Calculated properties

When tetragonal Nb₄W₅ in I4/mmm, no. 139 (+1.2% axial strain in the [110] direction) is calculated with vdW-DF2, the DOS near E_F (about ±0.2 eV) is 0.576 states/eV per atom.
We ran rVV10 on triclinic C₂₀H₂₈O₄ in P1̄, no. 2 (remark: doubtful: the cell isn't fully relaxed) and found that its cell volume per atom is 8.1 Å^3/atom.
We ran DFT-r2SCAN on monoclinic aluminum niobate (-0.8% axial strain in the [010] direction) and found that its length of lattice vector a is 12.17 angstrom, its unit cell dimension b is 3.734 angstrom, its cell length c is 6.492 angstrom, its density is 4.350 g/cm3, its mean NN distance is 1.857 angstrom and its shortest Al–neighbor distance in the first coordination shell is 1.840 angstrom. As measured, AlNbO4 (C2/m) has a = 12.156, b = 3.735, c = 6.489 Å (X-ray powder diffraction, on the paper's own axes).
We ran mTASK on rhombohedral CaIn₂PbCl₆ in R3, no. 146 and found that its calculated smallest direct gap is 5.608 eV.
We ran DFT-PBEsol on tetragonal MoAg₄ in I4/m, no. 87 (in the MoPd₄ lattice) and found that its DOS near E_F (about ±0.2 eV) is 1.098 states/eV per atom.
We ran DFT-r2SCAN on rhombohedral Mo₆Ni₇ in R3̄m, no. 166 (+3% axial strain in the [11̄00] direction) and found that its avg. transverse strain ε_T is -0.954 %.
We ran DFT-r2SCAN on tetragonal WNi₃ in P4/mmm, no. 123 and found that its cell volume per atom is 11.9 Å^3/atom.
When LaLuH2O2S2 in Pm is calculated with DFT-r2SCAN, the cell volume per atom is 16.5 Å^3/atom.